* KBrO4 (I41/a): HSE06 (remark: without LO-TO splitting) highest zone-center phonon 937 cm-1
* BiSbTeSe2 (R3m): r2SCAN+rVV10 (remark: without LO-TO splitting) highest zone-center phonon 183 cm-1 [lab value: highest zone-centre phonon = 186.6 cm⁻¹ (5 K, polarised Raman scattering)]
* Ba3GeO5 (I4/mcm): r2SCAN0 (remark: without LO-TO splitting) highest zone-center phonon 792 cm-1
* Li5Fe3Sb2O10 (P1): r2SCAN+U (remark: without LO-TO splitting) highest zone-center phonon 669 cm-1